Calculated properties

Within MACE-MPA-0 (machine-learned potential), diniobium pentoxide in Pnma is found to have a volume of 14.9 Å³ per atom. Experiment gives Nb2O5 (C2/c) a volume of 11.91 Å³/atom (diffraction).